Calculations on Na3TlO2 (Pnma) with r2SCAN yield a volume per atom of 17.0 Å³/atom. As measured, it has a volume of 17.18 Å³/atom (diffraction).